crystal	space group	case	functional	remark	highest Γ-point phonon frequency [1/cm]	experiment
tetragonal Sr$_{2}$ZnS$_{2}$F$_{2}$	P-4m2, tetragonal	-	DFT (PBEsol)	without LO-TO splitting	341	-
tetragonal CaFe$_{2}$Si$_{2}$N	I4/mmm, tetragonal	-	DFT (r2SCAN)	without LO-TO splitting	967	-
ZnSe	-	ε_[001] = -1.5%, uniaxial	DFT (r2SCAN)	without LO-TO splitting	206	unstrained ZnSe (zinc blende, F-43m): highest zone-centre phonon 205 cm⁻¹ (powder, 300 K, Raman scattering)
trigonal La$_{2}$CCl$_{2}$	P-3m1, trigonal	-	r²SCAN+D3(BJ)	without LO-TO splitting	450	-
Sr2AlNbO6	I4/m	-	MACE-MPA-0+D3(BJ) (machine-learned potential)	without LO-TO splitting	818	-
orthorhombic AgPdSn	Imm2, orthorhombic	-	DFT (PBEsol)	without LO-TO splitting	166	-
LaPtSn	P-6m2	-3.6% biaxial strain in the (11-20) plane, other dimensions held	HSEsol	without LO-TO splitting	206	-
monoclinic NaTlIn$_{2}$Cl$_{4}$	P2/m, monoclinic	-	SevenNet-0 (machine-learned potential)	without LO-TO splitting	168	-
tetragonal Cr$_{4}$Ru	I4/m, tetragonal	+2% biaxial strain parallel to (001), zero out-of-plane strain	PET-OMAD-S (machine-learned potential)	without LO-TO splitting	281	-
tetragonal Mg$_{3}$Pt$_{2}$Au	P4/mmm, tetragonal	+1.5% biaxial strain parallel to (110), zero out-of-plane strain	PET-OMAD-S (machine-learned potential)	without LO-TO splitting	293	-
Ti3Sn	Pm-3m	-	PBEsol+SOC	without LO-TO splitting	247	-
hexagonal ScTe	P6$_{3}$/mmc, hexagonal	+0.8% biaxial strain parallel to (0001)	DFT (r2SCAN)	without LO-TO splitting	216	-
tetragonal WVSi$_{2}$	P4mm, tetragonal	-	DFT (PBEsol)	without LO-TO splitting	392	-
rhombohedral Mg$_{3}$BeS$_{2}$Se$_{2}$	R3m, rhombohedral	-	DFT (r2SCAN)	without LO-TO splitting	604	-
chalcopyrite AgAlSe2	I-42d	at 2 GPa	DFT (r2SCAN)	without LO-TO splitting	373	-
monoclinic Ca$_{3}$Sn$_{2}$PbTe$_{6}$	C2/m, monoclinic	-	hybrid DFT (HSE06)	without LO-TO splitting	163	-
CaAuNiGe2	I-4m2	-	PET-OMat-S (machine-learned potential)	without LO-TO splitting	226	-
monoclinic ScAg$_{3}$As$_{2}$O$_{8}$	C2/m, monoclinic	ε_[010] = +1%, uniaxial	DFT (r2SCAN)	without LO-TO splitting	852	-
tetragonal Cs$_{2}$PbF$_{2}$Cl$_{2}$	I4/mmm, tetragonal	-	hybrid DFT (HSE06)	without LO-TO splitting	178	-
hexagonal ScN	P-6m2, hexagonal	-	DFT (r2SCAN)	without LO-TO splitting	336	ScN (Fm-3m): highest zone-centre phonon 340.7 cm⁻¹ (film, spectroscopic ellipsometry)
tetragonal Mg$_{6}$NiPtPd$_{4}$	I4/mmm, tetragonal	ε_[001] = -1.6%, uniaxial	DFT (PBEsol)	without LO-TO splitting	327	-
orthorhombic Sr$_{3}$SnO$_{4}$	Amm2, orthorhombic	-	vdW-DF2	without LO-TO splitting	359	-
Mg2ZnCdSe4	Cm	+3% biaxial strain in the (010) plane	DFT (r2SCAN)	without LO-TO splitting	285	-
monoclinic Ba$_{3}$In$_{2}$As$_{3}$P	C2, monoclinic	at 1 gigapascals	hybrid DFT (HSE06)	without LO-TO splitting	308	-